Computed values

| Formula | Symmetry | Functional | Remark | Highest optical phonon frequency at Γ [1/cm] | measured |
|---|---|---|---|---|---|
| cubic thallium aluminum fluoride Tl₃AlF₆ | Fm3̄m | hybrid DFT (HSE06) | without LO-TO splitting | 544 | - |
| Ca2Ti3O8 | C2/m | DFT (r2SCAN) | without LO-TO splitting | 697 | - |
| ximengite (BiPO₄) | - | DFT (r2SCAN) | without LO-TO splitting | 1073 | BiPO4 (P21/c): highest zone-centre phonon = 1076 cm⁻¹ (FTIR of powder) |
| orthorhombic GeOS | Cmc2₁ | r2SCAN+rVV10 | without LO-TO splitting | 879 | - |
| trigonal MgSr₆H₁₂Br₂ | P3̄ | DFT (r2SCAN) | without LO-TO splitting | 1116 | - |
| cubic lithium copper chloride Li₃CuCl₄ | Pm3̄m | DFT (r2SCAN) | without LO-TO splitting | 229 | - |
| CsPdPtSe3 | C2/m | r2SCAN+rVV10 | without LO-TO splitting | 242 | - |
| orthorhombic CaLi₂SiO₄ | Pmc2₁ | DFT (r2SCAN) | without LO-TO splitting | 968 | - |
| Li2NiP2 | Cmcm | r2SCAN+rVV10 | without LO-TO splitting | 531 | - |
| tetragonal ScKOF₂ | P4/mmm | DFT (r2SCAN) | without LO-TO splitting | 452 | - |
| monoclinic BiSr₂SbO₆ | P2₁/c | DFT (r2SCAN) | without LO-TO splitting | 668 | - |
| orthorhombic calcium phosphide Ca₃P₂ | Pnma | r2SCAN+rVV10 | without LO-TO splitting | 327 | - |
| Cu2ZnZrTe4 | P-42m | DFT (r2SCAN) | without LO-TO splitting | 252 | - |
| monoclinic TlC₂O₂ | C2/m | r2SCAN+rVV10 | without LO-TO splitting | 1798 | - |
| monoclinic rubidium telluride RbTe₄ | P2₁/c | r2SCAN+rVV10 | without LO-TO splitting | 166 | - |
| orthorhombic Al₄As₂O₉ | Pbam | DFT (r2SCAN) | without LO-TO splitting | 1002 | - |
| LaAlO3 | I4/mcm | DFT (r2SCAN) | without LO-TO splitting | 769 | - |
| trigonal Na₂SbAsF₁₂ | P312 | DFT (r2SCAN) | without LO-TO splitting | 726 | - |
| rhombohedral Li₆TeO₆ | R3̄ | r2SCAN+rVV10 | without LO-TO splitting | 705 | - |
| orthorhombic Na₄Cr₂O₈·3H₂O | Fdd2 | DFT (r2SCAN) | without LO-TO splitting | 3588 | - |
| rhombohedral sodium gold sulfide NaAu₃S₂ | R3̄m | DFT (r2SCAN) | without LO-TO splitting | 352 | - |
| TiO(SO4) | Cc | r2SCAN+D4 | without LO-TO splitting | 1206 | - |
| Tl2Te2Se | Pnma | DFT (r2SCAN) | without LO-TO splitting | 196 | - |
| CsHgScSe3 | Pnma | r2SCAN+rVV10 | without LO-TO splitting | 269 | - |
| trigonal lithium strontium lanthanum chloride LiSrLaCl₆ | P3 | r2SCAN+rVV10 | without LO-TO splitting | 247 | - |
| beta-ZrF₄ | - | DFT (r2SCAN) | without LO-TO splitting | 663 | - |
| hexagonal Rb₂GeF₆ | P6₃mc | DFT (r2SCAN) | without LO-TO splitting | 624 | - |
| zircon-type CrCaO₄ | - | DFT (r2SCAN) | without LO-TO splitting | 944 | - |
| MoO3 | P31c | DFT (r2SCAN) | without LO-TO splitting | 1013 | MoO3 (Pnma): highest zone-centre phonon = 996 cm⁻¹ (298 K, b_u Mo-O stretch, infrared) |
| rhombohedral zinc tungsten oxide Zn₃WO₆ | R3 | hybrid DFT (HSE06) | without LO-TO splitting | 858 | - |
| cubic beryllium aluminum selenide BeAl₂Se₄ | Fd3̄m | r2SCAN+rVV10 | without LO-TO splitting | 465 | - |
| monoclinic TiOF₂ | Pm | DFT (r2SCAN) | without LO-TO splitting | 963 | - |